- orthorhombic VOCl (Pmmn): r2SCAN+rVV10 density 3.49 g/cm³, energy above competing phases -4 meV/atom, cohesive energy 5.30 eV/atom; vs experiment: density = 3.45 g/cm³ (TiOCl type, single crystal, calculated from lattice constants, X-ray)
- tetragonal LiBF4 (I4_1/amd): DD-RSH-CAM calculated excess of the least direct gap over the band gap by DD-RSH-CAM 0.00 eV
- rhombohedral EuTlSe2 (R-3m): r2SCAN+rVV10 volume 29.4 Å³ per atom
- cubic Zn7U4Ge6 (Im-3m): PBE magnetic moment 0.00 μB per atom
- Lu3PS3 (Pm-3m): r2SCAN magnetic moment 0.00 μB per atom
- orthorhombic ThSrO3 (Pnma): DD-r2SCANH with spin-orbit coupling calculated band gap 6.19 eV
- tetragonal SnRaLi2S4 (I-42m): r2SCAN formation energy -1.42 eV per atom
- TiMnH4 (P4/mmm): PBEsol calculated band gap 0.00 eV
- orthorhombic Fe5F12 (Cmmm): r2SCAN+U (remark: the magnetic order is undecided) magnetic moment 0.35 μB per atom
- orthorhombic MgGeAsP (I2_12_12_1): r2SCAN magnetic moment 0.00 μB per atom
- monoclinic NaSbS2: HSE06 calculated least direct gap 1.58 eV; vs experiment: NaSbS2 (alloy, Fm-3m): smallest direct gap = 2.0 eV (film, optical absorption)
- triclinic V3RbO6 (P-1): r2SCAN+U volume 15.1 Å³ per atom
- triclinic BeHF (P-1): HSE06 calculated least direct gap 7.30 eV
- beta-PtI2: r2SCAN+rVV10 formation energy -0.17 eV per atom; vs experiment: PtI2 (phase not stated): formation enthalpy = -17 kJ/mol (298.15 K)
- rosiaite-type SrSb2O6, start: r²SCAN: G0W0 from r2SCAN least direct gap by G0W0 from r2SCAN 5.95 eV, excess of the least direct gap over the band gap by G0W0 from r2SCAN 0.25 eV
- triclinic MnCuF6 (P-1): r2SCAN density 4.22 g/cm³, energy above competing phases -63 meV/atom, cohesive energy 3.90 eV/atom
- orthorhombic MoCrMgO4 (Imma): r2SCAN+U magnetic moment 0.00 μB per atom
- tetragonal CoTa4P (P4/mcc): r2SCAN density 14.58 g/cm³, cohesive energy 7.13 eV/atom, states at Fermi level 0.49 per eV per atom
- monoclinic Li3SbS4 (Cc): a learned potential, which relaxed it where DFT didn't volume, as a learned potential alone relaxes it 21.59 Å³ per atom, formation energy, as a learned potential alone relaxes it -0.978 eV per atom, energy above rivals, as a learned potential alone relaxes it 45 meV per atom
- hexagonal KMnCO3F (P-6c2): r2SCAN+U density 3.00 g/cm³, energy above competing phases -9 meV/atom
- Sr2MnCrO6 (Cm): r2SCAN+U formation energy -2.58 eV per atom
- BaZrTeO6 (P-6c2): r2SCAN volume 16.2 Å³ per atom
- cubic Be3Fe (Pm-3m): PBE magnetic moment 0.40 μB per atom
- monoclinic GaCsTe3 (P2_1/c): r2SCAN+rVV10 volume 39.2 Å³ per atom
- orthorhombic Cr2O5Te (Ama2): r2SCAN+U volume 12.5 Å³ per atom
- monoclinic Ag3O4 (P2_1/c): r2SCAN calculated band gap 0.00 eV
- cubic perovskite BiKO3 (Pm-3m): r2SCAN volume 14.8 Å³ per atom
- RbNa2BN2 (I4/mmm): the RPA on the volume (on PBEsol's orbitals) volume by the RPA 15.75 Å³ per atom
- CuKCs2F6 double perovskite: r2SCAN density 4.47 g/cm³, energy above competing phases -43 meV/atom, cohesive energy 3.74 eV/atom
- trigonal Pd3H2 (P-3m1): PBEsol formation energy -0.15 eV per atom
- Li4BeN2 (Immm): r2SCAN calculated band gap 1.07 eV
- monoclinic AuTlBr3 (C2/m): r2SCAN+rVV10 volume 31.2 Å³ per atom